First-principles data

Ca2TiSnO6 (I4/m) by DFT-PBEsol -> static relative permittivity 52.6
ordered Hf0.75Zr0.25O2 (Pm-3m) by DFT-PBE -> harmonic average of the effective mass of holes over crystal directions 0.727 m_e
Co2SSb2O (Pm) by DFT-PBE -> V/N 16.0 Å³/atom
WSnS4 (P-6m2) by r2SCAN+rVV10 (remark: without LO-TO splitting) -> highest Γ-point phonon frequency 411 cm-1
B3N2Sb (P-6m2) by rev-vdW-DF2 -> theoretical density 4.048 g/cm^3, nearest-neighbor distance averaged over all atoms 1.907 angstrom, length of lattice vector a 2.655 angstrom, length of lattice vector c 24.49 angstrom, mean bond length between the Sb site and its 3 nearest neighbours 2.655 angstrom
HfPtSe4 (P2/m), (100) plane strained biaxially by +3% by rev-vdW-DF2 -> E_strain 14.75 meV atom⁻¹, average in-plane stress (tensile positive) 3.241 GPa
ZrTiN2 (R-3m) by PET-OMAD-S (machine-learned potential) -> V/N 10.5 Å³/atom
Ga2AlPAs2 (C2) by MACE-MPA-0 (machine-learned potential) -> V/N 22.6 Å³/atom
Pt3Cd4 (C2/m), (001) plane strained biaxially by -1.5% by PET-OMat-S (machine-learned potential) -> V/N 20.7 Å³/atom
ReSTe (F-43m), +4.5% shear strain between [001] and [110] by hybrid DFT (HSE06) (remark: doubtful: the step to a band edge, which was taken from another method's bands, may not hold here) -> calculated lowest direct bandgap 0.806 eV
ordered AlTe0.25Se0.25S0.5 (P3m1) by DFT (LDA) -> calculated lowest direct bandgap 1.075 eV
Ti2CS2 (I4/mmm), lattice fixed to that of Hf2CS2 by r2SCAN+rVV10 -> nearest-neighbor distance averaged over all atoms 2.349 angstrom, mean bond length between the Ti site and its 2 nearest neighbours 2.167 angstrom
LaLuO3 (P3m1), +3% biaxial strain in the (0001) plane, other dimensions held by WC -> calculated lowest direct bandgap 3.698 eV [experiment: unstrained LaLuO3 (perovskite, Pnma): optical gap 5.6 eV]
ordered Ga0.25Al0.75P0.5As0.5 (P3m1) by DFT (LDA) (remark: doubtful) -> electron effective mass m* 0.13 m_e
MnZn2O3 (Cm) by DFT-PBEsol -> net magnetic moment μ 0.00 Bohr magnetons per atom
Ti3GeO8 (P3m1), (11-20) plane strained biaxially by +2% by optB88-vdW -> electron effective mass m* 1.37 m_e
Pt2Bi (P4/nmm) by TPSS (remark: doubtful: it includes the strain energy of another functional's geometry) -> heat of formation -0.09 eV/atom
AlCu (Pm-3m) by DFT-PBEsol -> density of states N(E) averaged over approximately EF ± 0.2 eV 0.322 states/eV per atom, total energy with respect to the C2/m structure 73.33 meV atom⁻¹
W2MoO9 (P-3m1), +0.75% biaxial strain in the (0001) plane by HSE06@PBE -> calculated lowest direct bandgap 2.148 eV
Pt3Ni3GeSi2 (Pm) by DFT-PBEsol -> heat of formation -0.57 eV/atom
InAlMgO4 (R3m), +1.5% shear strain between [11-20] and [0001] by MACE-MPA-0 (machine-learned potential) -> E_strain 0.592 meV atom⁻¹, shear stress 1.092 GPa
MnFePdNi5 (Amm2) by DFT-PBE -> heat of formation -0.10 eV/atom
sphalerite (zinc monosulfide), 3 GPa by DFT-PBE -> orientationally averaged electronic relative permittivity εr,∞ 5.971, zero-frequency electronic refractive index (directional average) 2.444, signed birefringence (nε − nω) 0.000 [experiment: ZnS (wurtzite, P63mc) at ambient pressure: size of the birefringence 0.004 (single crystal, at 1400 nm); ZnS (zincblende, F-43m) at ambient pressure: electronic permittivity 5.07; ZnS (β, F-43m) at ambient pressure: refractive index 2.3 (300 K)]
lithium orthogermanate (P-1), (001) plane strained biaxially by +2% by DFT-PBEsol -> V/N 10.1 Å³/atom [experiment: unstrained Li4GeO4 (Cmcm): volume 9.60 Å³/atom (diffraction)]
ScSbO4 (I41/amd) by hybrid DFT (HSE06) -> calculated bandgap energy 3.80 eV
BaSnZr2O6 (P4/mmm), on the lattice of PbSnZr2O6 by DFT-PBEsol -> nearest-neighbor distance averaged over all atoms 2.233 angstrom, mean bond length between the Ba site and its 12 nearest neighbours 2.934 angstrom
CuAu-I-type PtMn, +2% [001] uniaxial strain by DFT-PBEsol (remark: doubtful: the run may have ended in a false, metastable or unconverged electronic or spin state) -> length of lattice vector a 2.723 angstrom, length of lattice vector c 3.770 angstrom, theoretical density 14.86 g/cm^3, nearest-neighbor distance averaged over all atoms 2.694 angstrom, shortest bond length from Mn to its first coordination sphere 2.694 angstrom, distance from manganese to the furthest atom in its first coordination sphere 2.723 angstrom [experiment: unstrained PtMn (β', CuAu I type (L1_0), P4/mmm): a = 2.83 Å (primitive tetragonal cell)]
Ge2Bi2Te, atomically thin sheet by MACE-MPA-0 (machine-learned potential) -> heat of formation 0.26 eV/atom
ZrV3Si4 (Pm) by PET-MAD-S 1.6 (machine-learned potential) -> heat of formation -0.51 eV/atom
ordered Si0.5Ge0.5 (Cc), (010) plane strained biaxially by -3% by DFT-PBEsol -> calculated bandgap energy 0.00 eV [experiment: Si0.5Ge0.5 (alloy, amorphous): optical gap 1.45 eV (film, hydrogenated a-Si,Ge:H, about 50 at.% Ge, glow discharge, Tauc plot)]
AgCoAl (I4mm), +4.5% biaxial strain in the (001) plane by DFT (r2SCAN) -> density of states N(E) averaged over approximately EF ± 0.2 eV 0.452 states/eV per atom, E_strain 27.20 meV atom⁻¹, average in-plane stress (tensile positive) 7.040 GPa
lead(II) zirconate (P4mm) by DFT (LDA) -> calculated bandgap energy 2.13 eV